r2SCAN+U predicts that wolframite-type NiMoO4 (remark: without scattering by spins) has a lattice thermal conductivity along the a axis at 300 K from the Boltzmann transport equation with r2SCAN+U of 7.49 W/(m K), a lattice thermal conductivity along the b axis at 300 K (BTE, r2SCAN+U) of 6.18 W/(m K), a κph ∥ c (300 K, BTE, r2SCAN with Hubbard U) of 11.78 W/(m K), a lattice thermal conductivity along the most conductive direction at 300 K (BTE, r2SCAN+U) of 11.78 W/(m K) and an average lattice thermal conductivity of the isotopically pure crystal at 300 K (BTE, r2SCAN+U) of 8.63 W/(m K). r2SCAN+rVV10 predicts that 1T-GeS2 has a computed smallest valence-to-conduction band separation at the same k-point of 1.49 eV. r2SCAN+rVV10 predicts that KSbS2(100) (space group #14) has a surface energy σ of 0.3 J/m^2. r2SCAN+rVV10 predicts that the (100) surface of Cu (space group Fm-3m) has a surface energy σ of 2.1 J/m^2. In the lab, the (100) surface of Cu (Fm-3m) shows a surface energy of 1.7 J/m² (single crystal, (100) face, 300 K). Boltzmann equation in r2SCAN gives TiSi2O6 (space group #15) a proportion of κL due to wave-like phonon tunnelling at 300 K (Boltzmann equation, r2SCAN) of 4.52 %, a ⟨Γ/ω⟩ (phonon BTE, r2SCAN, 300 K) of 1.21 % and a r2SCAN direction-averaged lattice thermal conductivity κL at 300 K of 10.15 W/(m K). r2SCAN gives BaZn2O3 (space group #71) a r2SCAN-BTE κl ∥ a at 300 K of 4.30 W/(m K), a lattice thermal cond. κ_latt ∥ b (T = 300 K, r2SCAN, Boltzmann eq.) of 3.98 W/(m K), a lattice contribution to the c-axis thermal conductivity at 300 K from Boltzmann transport theory at the r2SCAN level of 3.90 W/(m K), a phonon mean free path at which the normalized cumulative κL reaches 0.5 (BTE with r2SCAN, T = 300 K) of 18.7 nm, a κL (avg., isotopically pure, 300 K, r2SCAN-BTE) of 4.08 W/(m K) and a relative weight of four-phonon processes in the scattering of heat-conducting phonons at 300 K (r2SCAN Boltzmann transport) of 8.2 %. r2SCAN+U gives SrCu3O4 (space group #223) a percentage of the positive CTE contribution offset by negative-Grüneisen modes at 300 K (r2SCAN+U) of 0.00 %, an average linear thermal expansion coefficient at 300 K from r2SCAN+U in the full quasi-harmonic approximation of 10.0 ppm/K and a r2SCAN+U thermoelastic relaxation strength Δ at 300 K of 12.53 parts per thousand. HSE06 with spin-orbit coupling where it matters, at 300 K predicts that BeCdSi2P4 (space group #82) has a valence-band DOS effective mass md* from HSE06 of 0.69 m_0. a photodiode's simulation (drift-diffusion, with HSE06's gap and AMSET on r2SCAN's bands) gives LiGe2N3 (space group Cmc21) (remark: for evenly absorbed light, since the calculation absorbs none) a photodiode 3 dB bandwidth of 1.69 GHz and a photocurrent density at saturation of 287.1 A/cm². r2SCAN+U predicts that MoO2 (space group #62) has a cell volume per atom of 12 Å³/atom. When MoO2 (P21/c) is measured, the volume is 10.96 Å³/atom (diffraction). harmonic phonons in HSE06 (as a correction to r2SCAN's) predicts that corundum-type Mg4Nb2O9 has a HSE06 mean phonon frequency ⟨ω⟩ of 392 cm^-1, an E_ZPE from HSE06 phonons of 73.0 meV per atom, a HSE06 frequency of the lowest cell-doubling zone-boundary mode (imaginary modes shown as negative) of 47 cm^-1, a highest HSE06 phonon frequency of 825 cm^-1, a HSE06 rms displacement of O along one axis at 0 K of 0.0533 Å and a HSE06 mean force constant of O of 227 N/m. Meep, on r2SCAN+rVV10 with the gap of HSE06 gives ZnTe (space group F-43m) a wire-grid extinction ratio (ER) at λ = 193 nm of 23.7 dB and a WGP transmittance at 193 nm of 31 %. Meep, on r2SCAN gives IrPt4 (space group R-3m) a wire-grid extinction ratio (ER) at λ = 365 nm of 27.1 dB and a WGP transmittance at 365 nm of 72 %. HSE06 gives ordered Sr0.75Ca0.25O (space group #65) a computed smallest valence-to-conduction band separation at the same k-point of 4.84 eV and a computed E_gap with SO coupling of 4.78 eV. HSE06 predicts that HgNb2O6 (space group Pbcn) has a total magnetic moment per atom of 0.0 μ_B/atom. r2SCAN+rVV10 predicts that gamma-GeTe (space group #62) has a r2SCAN-BTE κl ∥ a at 300 K of 0.92 W/(m K), a lattice thermal cond. κ_latt ∥ b (T = 300 K, r2SCAN, Boltzmann eq.) of 6.18 W/(m K), a lattice contribution to the c-axis thermal conductivity at 300 K from Boltzmann transport theory at the r2SCAN level of 2.48 W/(m K), a phonon mean free path at which the normalized cumulative κL reaches 0.5 (BTE with r2SCAN, T = 300 K) of 22.0 nm, a κL (avg., isotopically pure, 300 K, r2SCAN-BTE) of 3.34 W/(m K) and a relative weight of four-phonon processes in the scattering of heat-conducting phonons at 300 K (r2SCAN Boltzmann transport) of 19.0 %. Experimentally, GeTe (R3m) has a thermal conductivity of 8 W/(m K) (300 K) and a thermal conductivity of 7 W/(m K) (300 K). r2SCAN, of the electrons alone, at long wavelengths gives CdIn3AsTe4 (space group #1) a refractive index anisotropy (Δn) of 0.033 and an optical index n of 3.015. r2SCAN gives KZnPO4 (space group #33) a formation energy from the elements of -2.3 eV atom⁻¹. r2SCAN+rVV10 predicts that the (001) surface of BiSc4Te3 (space group I4/mmm) has a surface energy σ of 0.5 J/m^2. r2SCAN+rVV10 predicts that CsSc(SO4)2 (space group #164) has a cell volume per atom of 17 Å³/atom. PBEsol gives YCrB4 (space group #55) a formation energy from the elements of -0.7 eV atom⁻¹. phonons at Γ and the response to a field (r2SCAN) gives CuGaSnSe4 (space group I-4) an ε_static as supplied to AMSET of 11.6 and an effective polar-mode energy Epo of 25 meV. the Bethe-Salpeter equation for an X-ray absorption spectrum (on r2SCAN's bands) gives PrBi2O4Br (space group #123) an O K-edge XANES first-peak cross section (BSE) of 2.09 Mb. r2SCAN, from the Fermi surface gives Pd4Sn (space group #87) a ⟨ωp⟩ of 5.96 eV.